PbPt$_{2}$Ti$_{2}$Si (R3m, #160) by DFT (PBEsol) => C$_{13}$ 105.4 GPa, C$_{33}$ 235.5 GPa, C$_{44}$ 56.19 GPa, ν$_{H}$ 0.328, polycrystalline longitudinal sound velocity 4.613 km/s, polycrystalline transverse sound velocity 2.333 km/s
KNaGe2H6 (Pm) by PET-MAD-S 1.6 (machine-learned potential) (remark: doubtful: it relaxed to a cell whose proportions differ from the given one's by over 8%) => mean atomic volume 16.6 Å^3/atom
LaCsTe$_{2}$ (R$\bar{3}$m, #166) by DFT (PBEsol) => bulk modulus B$_{0}$ 27 GPa
Zn$_{2}$NI (P6$_{3}$/mmc, #194), at 0.5 GPa by v2-sregTM => calculated band gap 0.00 eV
Hf2V2CN3 (P4/mmm) by r2SCAN+SOC (remark: doubtful) => net magnetic moment μ 0.39 Bohr magnetons per atom
SrGeP2O8 (C2/m) by HSE06 hybrid DFT => calculated direct gap E$_{g}$,dir 6.670 eV
Ni$_{5}$V (C2/m, #12), uniaxial strain ∥ [001]: +1.5%, transverse dimensions constant by r2SCAN+rVV10 => density of electronic states g(E) within roughly 0.2 eV on either side of the Fermi level 0.998 states/eV per atom, E$_{strain}$ 2.892 meV/atom, uniaxial stress (+ tensile, − compressive) 5.634 GPa
MgSnN2 (I41/amd) by r2SCAN meta-GGA => lowest ω$_{opt}$(Γ) (< 0 if imaginary) 162.0 cm^-1
Cs4RbCuO2Te (P4/mmm), +3.38% shear strain between [110] and [001] by DFT (PBEsol) => lowest ω$_{opt}$(Γ) (< 0 if imaginary) 27.07 cm^-1
α-CaF$_{2}$, +3.38% [001]/[110] shear strain by r2SCAN meta-GGA => E$_{strain}$ 1.684 meV/atom, shear stress component 1.187 GPa
T′-CuLa$_{2}$O$_{4}$ (I4/mmm, #139), (100) biaxial strain, ε = -0.75% by HSE06 hybrid DFT => mean atomic volume 14.2 Å^3/atom [experimental value: unstrained CuLa2O4 (Cmce): volume 13.58 Å³/atom (diffraction)]
Mo (Im$\bar{3}$m, #229), (111) biaxial strain, ε = +0.8% by revTPSS => basal-plane ρλ 6.139 10⁻¹⁶ Ω m², ρ × λ parallel to the c axis 6.159 10⁻¹⁶ Ω m², E$_{strain}$ 3.054 meV/atom, direction-averaged in-plane stress σ$_{ip}$ (positive for tension) 3.776 GPa
L12 MnNi3 (Pm-3m), +1% uniaxial strain along [110] by TPSS => net magnetic moment μ 1.28 Bohr magnetons per atom [experimental value: unstrained MnNi3 (Pm-3m): saturation moment per atom 1.015 μB (ordered, annealed 3 weeks at 470 C, extrapolated to infinite field and 0 K, specific magnetization)]
LuCuO2 (R-3m) by BLYP => bulk modulus B$_{0}$ 111 GPa
ordered Zn$_{0.25}$Mg$_{0.75}$Se$_{0.25}$S$_{0.75}$ (Pmm2, #25) by DFT-LDA => calculated band gap 2.30 eV
TiAg$_{2}$SeTe$_{2}$ (Cmc2$_{1}$, #36) by r2SCAN meta-GGA => mean atomic volume 29.4 Å^3/atom
ordered Ga$_{0.75}$Al$_{0.25}$As$_{0.25}$P$_{0.75}$ (Pmm2, #25) by r2SCAN meta-GGA => calculated band gap 1.71 eV
Ga7PAs6 (I-4m2) by MACE-MPA-0 (machine-learned potential) => bulk modulus B$_{0}$ 67 GPa
BiPtLaO$_{6}$ (P312, #149) by MACE-MPA-0 (machine-learned potential) => C$_{44}$ 40.56 GPa, ν$_{H}$ 0.357, polycrystalline longitudinal sound velocity 4.575 km/s, polycrystalline transverse sound velocity 2.159 km/s, Debye temperature from elastic wave velocities 293.3 K
GaV$_{2}$N (P6$_{3}$/mmc, #194) by r2SCAN meta-GGA => density of electronic states g(E) within roughly 0.2 eV on either side of the Fermi level 0.763 states/eV per atom
ordered In$_{0.2}$Ga$_{0.4}$Al$_{0.4}$P (Cm, #8) by evGW@r2SCAN => calculated direct gap E$_{g}$,dir 2.419 eV
InTe (P$\bar{1}$, #2) by HSE06+D3(BJ) => mean atomic volume 29.4 Å^3/atom [experimental value: InTe (Fm-3m): volume 29.22 Å³/atom (diffraction)]
Sc2Se2Te (Immm) by DFT-LDA => bulk modulus B$_{0}$ 51 GPa
tetragonal GaAgS$_{2}$, under uniaxial strain of +0.75% in the [001] direction by r2SCAN meta-GGA (remark: without LO-TO splitting) => ω$_{max}$(Γ) 357 cm^-1 [experimental value: unstrained GaAgS2 (I-42d): highest zone-centre phonon 368 cm⁻¹ (a transverse E mode)]